DFT results

When CdMnTe2 in P3m1 is calculated with DFT (r2SCAN) (remark: not the ground state), the magnetization M is 1.25 μB/atom.
We ran DFT (PBE) on Mn substituting for Cd (Mn_Cd) (next to 4 S) in HgCd2S2Se in #156 (1/8 substitution) and found that its largest atomic spin magnetic moment is 4.098 Bohr magnetons.
When the (100) surface of ScNi2Si2 in #139 (7.6 Å thin film) is calculated with DFT (PBE), the density of states within about 0.2 eV of the Fermi energy is 0.715 states/eV per atom.
When zinc-blende ZnS in F-43m is calculated with Stillinger-Weber (force field), the Hill shear modulus is 21.83 GPa, the Young's modulus E in the Hill approximation is 59.96 GPa, the second-order elastic constant C11 is 104.5 GPa, the second-order elastic constant C12 is 66.14 GPa, the second-order elastic constant C44 is 23.80 GPa and the VRH Poisson's ratio is 0.373. Measurements on it find a shear modulus of 31.2 GPa (β), a Young's modulus of 87.6 GPa, a C11 of 103.2 GPa (cubic, single crystal), a C12 of 65.34 GPa (β, single crystal), a C44 of 44.83 GPa (zinc blende) and a Poisson's ratio of 0.32 (polycrystal, 298 K, multispectral grade, vapor deposited).
We ran hybrid DFT (HSE06) on the (11-20) surface of ordered Hg0.5Zn0.5S0.5Se0.5 in #156 (6.1 Å thin film) and found that its calculated Eg^dir is 2.514 eV.
We ran HSE06@PBE on the (010) surface of ordered In0.5Al0.5P0.25As0.75 in #8 (10.2 Å thin film) and found that its ionisation energy is 5.51 eV.
When Pt substituting for Rh in B2 AlRh in Pm-3m (12.5% Pt) is calculated with DFT (PBEsol), the a-axis length is 2.984 angstrom, the average bond length at the dopant site (8 nearest neighbors) is 2.603 angstrom and the ΔV_atom/V_atom is 1.188 %.
We ran DFT (PBE) on a neutral Si interstitial (Si_i) in ordered Sn0.125Ge0.25Si0.625 in #160 (supercell of 32 atoms) and found that its greatest distance moved by any host atom is 0.115 angstrom.
We ran DFT (r2SCAN) on W substituting for Na (W_Na) in NaSn5 in #113 (1/4 substitution) and found that its density of states within about 0.4 eV of the Fermi energy is 0.360 states/eV per atom.
When Si5C3 in #1 is calculated with DFT (r2SCAN), the density of states within about 0.4 eV of the Fermi energy is 0.098 states/eV per atom.
When P substituting for S (P_S) (site 1 of 3) in TaWS3Se in #156 (16.7% P-doped) is calculated with PBE+D3(BJ), the density of states within about 0.4 eV of the Fermi energy is 0.414 states/eV per atom.
We ran HSE06@PBE on neutral As on the P site (As_P) in Ga2AlPAs2 in #119 (supercell of 30 atoms) and found that its calculated width of the largest electronic gap close to EF is 2.073 eV and its calculated E_gap (HOMO-LUMO) is 2.073 eV.
We ran DFT (LDA) on the (0001) surface of rhombohedral bismuth in #166 (19.2 Å thin film) (remark: doubtful) and found that its density of states within about 0.2 eV of the Fermi energy is 0.145 states/eV per atom.
When the (11-20) surface of ordered In0.2Ga0.8Sb in #160 (6.7 Å thin film) is calculated with DFT (r2SCAN) (remark: doubtful: it includes the strain energy of another functional's geometry), the surface energy is 0.53 J/m².
When a 2D slab of ordered In0.5Ga0.5Se0.5Te0.5 is calculated with DFT (PBE) (remark: doubtful), the electron affinity (EA) is 4.55 eV.
When Nb2Si3C5 in #44 is calculated with DFT (PBEsol), the density of states within about 0.4 eV of the Fermi energy is 0.489 states/eV per atom.
We ran PBE+D3(BJ) on the (11-20) surface of BaCa2S3 in #164 (8.3 Å thin film) (remark: doubtful: it includes the strain energy of another functional's geometry) and found that its surface energy is 0.94 J/m².
When the (111) surface of Au in Fm-3m (4.7 Å film) is calculated with DFT (PBEsol), the work function φ is 5.55 eV. Experimentally, the (111) surface of Au (Fm-3m) has a work function of 5.31 eV (fcc, (111) face).
When Cd12S9TeSe2 in #157 is calculated with DFT (PBEsol), the hole conductivity effective mass (directional harmonic mean) is 0.254 mₑ and the alloy formation enthalpy from the P3m1 parent compounds Cd4S3Se and Cd4S3Te is -0.492 meV/atom.
We ran DFT (PBE) on the (110) surface of NiPdSi in F-43m (3.9 Å film) and found that its surface energy is 1.33 J/m².
When the (11-20) surface of PtAg in #187 (7.0 Å thin film) is calculated with PET-OMat-S (machine-learned potential), the surface energy is 1.35 J/m².
We ran DFT (r2SCAN) on P substituting for Si (P_Si) (site 3 of 5) in silicon carbide in #156 (1/20 substitution) and found that its substitution energy E_sub is 2.04 eV.
When the (100) surface of Mg3F2Br4 in I4/mmm (11.8 Å film) is calculated with DFT (PBE), the calculated Eg^dir is 3.413 eV.
When the neutral Ba vacancy (V_Ba) in rhombohedral barium titanate (referenced to the elemental phases, 35 atoms per supercell, biaxial ε∥ = -1.6% in (0001)) is calculated with DFT (PBEsol) (remark: doubtful: it includes the strain energy of another functional's geometry), the formation energy E_f is 9.59 eV.